DFT results

## Pd₃Bi₂AlI₂ (space group I4̄m2)
r2SCAN+rVV10 results
N(E) within ~0.2 eV of E_F: 0.343 states/eV per atom

## MgZn₅O₆ (space group P3m1), uniaxial strain ε = -3% along [11̄00]
PET-OMat-S+D3(BJ) (machine-learned potential) results
strain energy per atom: 4.064 meV per atom
applied uniaxial stress (σ > 0 for tension): -3.421 GPa

## In4TeSe2S (space group P3m1)
PBE+D3(BJ) results
elastic stiffness constant C33: 34.70 GPa
elastic stiffness constant C44: 7.16 GPa

## GaN, freestanding sheet
SCAN results
computed energy band gap: 2.6 eV

## L10 PtMn, ε_biax = +1% in the (110) plane
DFT-PBEsol results
remark: not the ground state
N(E) within ~0.2 eV of E_F: 0.614 states/eV per atom
mean magnitude of the group velocity on the Fermi surface: 4.885 10⁵ m/s
DOS spin polarization near E_F: -5.14 %
max. atomic spin moment m_s: 3.636 μB
strain energy per atom: 2.141 meV per atom
average in-plane stress (tensile positive): 2.490 GPa
experimental value: unstrained PtMn (P4/mmm): ordered moment = 4.3 μB (powder, for Mn, 295 K, neutron diffraction)

## Co₂PdPtNi₂ (space group P3m1), uniaxial strain ε = +1.6% along [0001]
DFT-PBEsol results
computed energy band gap: 0.0 eV

## LiFe₂ZnAs₂ (space group P4mm), uniaxial strain ε = -1% along [001]
DFT-PBEsol results
volume: 14 A^3/atom

## Nb₂W₃C₂N₃ (space group P6̄m2), under biaxial strain of +2% in the (0001) plane, other dimensions fixed
DFT-PBE results
computed energy band gap: 0.0 eV